DFT results

At the PET-OMAD-S (machine-learned potential) level, rhombohedral germanium telluride (remark: without LO-TO splitting) shows a highest phonon wavenumber at q = 0 (without LO–TO splitting) of 107 1/cm. In experiments on it, the highest zone-centre phonon is 122 cm⁻¹ (rhombohedral, A1 mode, Raman). According to PET-MAD-S 1.6 (machine-learned potential), the lithium lutetium aluminum selenide LiLu4AlSe8 (No. 216) (remark: without LO-TO splitting) has a highest phonon wavenumber at q = 0 (without LO–TO splitting) of 328 1/cm. At the PET-OMat-S (machine-learned potential) level, the titanium molybdenum nitride TiMoN2 (No. 187) (remark: without LO-TO splitting) shows a highest phonon wavenumber at q = 0 (without LO–TO splitting) of 623 1/cm. According to MACE-MPA-0 (machine-learned potential), SnPbS2 (P4/mmm) (+4.5% shear strain between [110] and [001]) (remark: without LO-TO splitting) has a highest phonon wavenumber at q = 0 (without LO–TO splitting) of 129 1/cm. At the MACE-MPA-0+D3(BJ) (machine-learned potential) level, the lutetium gallium oxide LuGaO3 (No. 194) (-2.4% uniaxial strain along [1-100]) (remark: without LO-TO splitting) shows a highest phonon wavenumber at q = 0 (without LO–TO splitting) of 678 1/cm. According to PET-OMat-S (machine-learned potential), CoAl3 (P4/mmm) (+2.4% biaxial strain in the (001) plane, other dimensions held) (remark: without LO-TO splitting) has a highest phonon wavenumber at q = 0 (without LO–TO splitting) of 270 1/cm. At the Tersoff (force field) level, ordered Si0.375Ge0.625 (No. 25) (+1.5% biaxial strain in the (100) plane) (remark: without LO-TO splitting) shows a highest phonon wavenumber at q = 0 (without LO–TO splitting) of 473 1/cm. According to PET-MAD-S 1.6 (machine-learned potential), TeMoSe6 (No. 25) (remark: without LO-TO splitting) has a highest phonon wavenumber at q = 0 (without LO–TO splitting) of 402 1/cm. At the LDA level, iridium monosilicide (No. 198) (+1% uniaxial strain along [001]) (remark: without LO-TO splitting) shows a highest phonon wavenumber at q = 0 (without LO–TO splitting) of 369 1/cm. According to PET-OMAD-S+D3(BJ) (machine-learned potential), cubic perovskite barium titanate (remark: without LO-TO splitting) has a highest phonon wavenumber at q = 0 (without LO–TO splitting) of 467 1/cm. In the lab, BaTiO3 (tetragonal perovskite, P4mm) shows a highest zone-centre phonon of 520 cm⁻¹ (powder, 300 K, Raman spectroscopy). According to PET-OMat-S (machine-learned potential), Ga2ScB3N6 (P3m1) (remark: without LO-TO splitting) has a highest phonon wavenumber at q = 0 (without LO–TO splitting) of 1155 1/cm. According to PBEsol, a sheet of platinum disulfide (on the lattice of PtSe2) (remark: without LO-TO splitting) has a highest phonon wavenumber at q = 0 (without LO–TO splitting) of 318 1/cm. At the SevenNet-l3i5 (machine-learned potential) level, tin carbide (No. 225) (remark: without LO-TO splitting) shows a highest phonon wavenumber at q = 0 (without LO–TO splitting) of 327 1/cm. According to r2SCAN, the yttrium scandium nitride YScN2 (No. 141) (remark: without LO-TO splitting) has a highest phonon wavenumber at q = 0 (without LO–TO splitting) of 495 1/cm. At the rVV10 level, MoPtSe4 (P-6m2) (remark: without LO-TO splitting) shows a highest phonon wavenumber at q = 0 (without LO–TO splitting) of 309 1/cm. At the PET-OMat-S (machine-learned potential) level, the magnesium zinc oxide Mg2ZnO3 (No. 164) (+2% biaxial strain in the (0001) plane, other dimensions held) (remark: without LO-TO splitting) shows a highest phonon wavenumber at q = 0 (without LO–TO splitting) of 568 1/cm.